Within DFT (PBEsol), NbFeBC (space group P4/nmm, no. 129) is found to have a density of states within about 0.2 eV of the Fermi level of 0.518 states/eV per atom, a spin polarisation near the Fermi level of -15.28 %, a largest spin moment on one atom of 1.538 μB, a magnetocrystalline anisotropy (positive for an easy axis) of 0.091 meV/atom, a magnetocrystalline anisotropy per volume (positive for an easy axis) of 1.506 MJ/m³ and an orbital moment of the most magnetic element of 0.037 μB.

HfTe₂ (space group P6₃mc, no. 186) (biaxially strained by +1.6% in the (0001) plane) was studied in HSE06+D3(BJ), where its calculated band gap equals 0.28 eV.

Within rev-vdW-DF2, K2HfBr5I (space group I4mm) is found to have a volume of 33.8 Å³ per atom.

Au₂GaAsSe₄ (space group I4̄, no. 82) was studied in HSE06 hybrid DFT, where its electron effective mass equals 0.30 electron masses.

AuSi (space group P6₃/mmc, no. 194) was studied in HSE06 hybrid DFT, where its elastic Debye temperature equals 176.8 K.

As measured, unstrained Mo2GaC (P63/mmc) has a band gap of 0 eV (a metal, no gap). Within DFT (PBEsol), Mo2GaC MAX phase (space group P63/mmc) (-2.4% uniaxial strain along [0001]) is found to have a calculated band gap of 0.00 eV.

InAl₅P₆ (space group C222, no. 21) was studied in r2SCAN+D3(BJ), where its calculated smallest direct gap equals 1.956 eV.

Within HSE06 hybrid DFT, La₄Sn₃ (space group R3̄, no. 148) is found to have a formation energy of -0.89 eV per atom.